First-principles data

Carbon replacing nitrogen (next to 1 In, 2 Sc and 3 Y) in monoclinic In2Sc3Y3N8 (No. 10) (1 out of 16) was studied in SCAN+rVV10, where its calculated width of the largest electronic gap close to EF equals 0.760 eV and its calculated HOMO-LUMO gap equals 0.000 eV.

Within HSE06 hybrid DFT, yttrium replacing calcium in ilmenite-type calcium stannate (1 out of 8) is found to have a calculated width of the largest electronic gap close to EF of 4.409 eV and a calculated HOMO-LUMO gap of 0.000 eV. Experiment gives undoped CaSnO3 (R-3) a band gap of 4.4 eV (powder, optical absorption).

rhombohedral indium monoselenide was studied in HSE06+D3(BJ), where its calculated width of the largest electronic gap close to EF equals 1.216 eV and its calculated HOMO-LUMO gap equals 1.216 eV. When it is measured, the band gap is 1.25 eV (γ, single crystal, 298 K, PL peak energy, exfoliated multilayer flake about 20 nm thick, photoluminescence).

Within HSE06 hybrid DFT, the neutral beryllium vacancy in orthorhombic BeRbCl3 (No. 36) (30-site supercell) is found to have a calculated width of the largest electronic gap close to EF of 3.909 eV and a calculated HOMO-LUMO gap of 3.909 eV.

Within r2SCAN meta-GGA, zinc replacing indium in monoclinic ordered In0.25Al0.75P (No. 7) (1 out of 4) is found to have a calculated width of the largest electronic gap close to EF of 2.022 eV and a calculated HOMO-LUMO gap of 0.000 eV.

tetragonal SnAg2MgTe4 (No. 121) was studied in TPSSh, where its calculated width of the largest electronic gap close to EF equals 0.761 eV and its calculated HOMO-LUMO gap equals 0.761 eV.

Within HSE06+D3(BJ), hafnium replacing zirconium in orthorhombic SnZrSe4 (No. 36) (1 out of 6) is found to have a calculated width of the largest electronic gap close to EF of 1.034 eV and a calculated HOMO-LUMO gap of 1.034 eV.

Lead replacing gallium in tetragonal Ga2Te5 (digallium pentatelluride) (No. 87) (1 out of 16) was studied in sX-LDA, where its calculated width of the largest electronic gap close to EF equals 0.591 eV, its M_tot per cell equals 1 Bohr magnetons and its largest local spin magnetic moment μ_spin equals 0.163 Bohr magnetons. Experimentally, Ga2Te5 (I4/m) has a smallest direct gap of 1.36 eV (film, optical absorption corrected for scattering).

Within revPBE0, strontium replacing potassium in monoclinic Ru2NaKO6 (No. 15) (1 out of 4) (remark: not the ground state) is found to have a calculated width of the largest electronic gap close to EF of 1.872 eV, a calculated HOMO-LUMO gap of 1.872 eV, a M_tot per cell of 7 Bohr magnetons and a largest local spin magnetic moment μ_spin of 0.513 Bohr magnetons.

Within HSE06 hybrid DFT, a neutral aluminum-on-gallium antisite defect (site 1 of 5) in monoclinic Al2Ga5InP8 (No. 6) (32-site supercell) is found to have a calculated width of the largest electronic gap close to EF of 2.184 eV and a calculated HOMO-LUMO gap of 2.184 eV.

The neutral oxygen vacancy (site 2 of 4) in monoclinic WNiLaNaO6 (No. 11) (40-site supercell) was studied in HSE06 hybrid DFT, where its calculated width of the largest electronic gap close to EF equals 1.484 eV, its calculated HOMO-LUMO gap equals 0.401 eV, its M_tot per cell equals 6 Bohr magnetons and its largest local spin magnetic moment μ_spin equals 1.738 Bohr magnetons.

Na2PtSe2 (Cmc21) was studied in r2SCAN+rVV10, where its calculated width of the largest electronic gap close to EF equals 1.133 eV and its calculated HOMO-LUMO gap equals 1.133 eV.

Within B3PW91, monoclinic RuNb2Si2 (No. 12) (remark: doubtful) is found to have a calculated width of the largest electronic gap close to EF of 0.637 eV and a calculated HOMO-LUMO gap of 0.637 eV.

Within DFT-LDA, Ag substituting for Cu in BaCuSi2P3 (P21/m) (1 in 6) is found to have a calculated width of the largest electronic gap close to EF of 0.582 eV and a calculated HOMO-LUMO gap of 0.582 eV.

Within r2SCAN meta-GGA, breyite (calcium metasilicate) (No. 2) is found to have a calculated width of the largest electronic gap close to EF of 5.509 eV and a calculated HOMO-LUMO gap of 5.509 eV.

Selenium replacing tin in ilmenite zinc metastannate (1 out of 8) was studied in HSE06 hybrid DFT, where its calculated width of the largest electronic gap close to EF equals 2.535 eV and its calculated HOMO-LUMO gap equals 2.535 eV. When undoped ZnSnO3 (R-3) is measured, the band gap is 3.7 eV (powder, optical absorption).

A neutral Sn vacancy (site 2 of 4) in SnGeSe2 (Cm) (48-atom cell) was studied in HSE12 (remark: doubtful: the cells may differ in a second way, such as a distortion that only some of them made, so their differences needn't come from the stated change), where its calculated width of the largest electronic gap close to EF equals 0.288 eV.

Manganese replacing silicon (site 2 of 2) in α-strontium metasilicate (1 out of 6) was studied in HSEsol, where its calculated width of the largest electronic gap close to EF equals 2.891 eV, its calculated HOMO-LUMO gap equals 2.891 eV, its M_tot per cell equals 3 Bohr magnetons and its largest local spin magnetic moment μ_spin equals 2.465 Bohr magnetons.

triclinic VNCl4 (No. 2) was studied in HSE06+D3(BJ), where its calculated width of the largest electronic gap close to EF equals 2.640 eV and its calculated HOMO-LUMO gap equals 2.640 eV.

Within r2SCAN meta-GGA, rhombohedral ordered AlAs0.6Sb0.4 (No. 160) is found to have a calculated width of the largest electronic gap close to EF of 1.082 eV and a calculated HOMO-LUMO gap of 1.082 eV.

Within LC-ωPBE, triclinic Ga5In3As7Sb (No. 1) is found to have a calculated width of the largest electronic gap close to EF of 4.625 eV and a calculated HOMO-LUMO gap of 4.625 eV.

Within DD-r2SCANH, bismuth replacing zirconium in tetragonal BaZrO3 (barium zirconate) (No. 140) (1 out of 8) (remark: doubtful) is found to have a calculated width of the largest electronic gap close to EF of 1.731 eV, a M_tot per cell of 0.500 Bohr magnetons and a largest local spin magnetic moment μ_spin of 0.094 Bohr magnetons. As measured, undoped BaZrO3 (cubic perovskite, Pm-3m) has a band gap of 5.3 eV.

Barium replacing calcium in beta-CaB2H8 (No. 84) (1 out of 4) was studied in RS-DDH, where its calculated width of the largest electronic gap close to EF equals 7.934 eV and its calculated HOMO-LUMO gap equals 7.934 eV.

Ca2MoO5 (C2) was studied in optB88-vdW, where its calculated width of the largest electronic gap close to EF equals 3.014 eV and its calculated HOMO-LUMO gap equals 3.014 eV.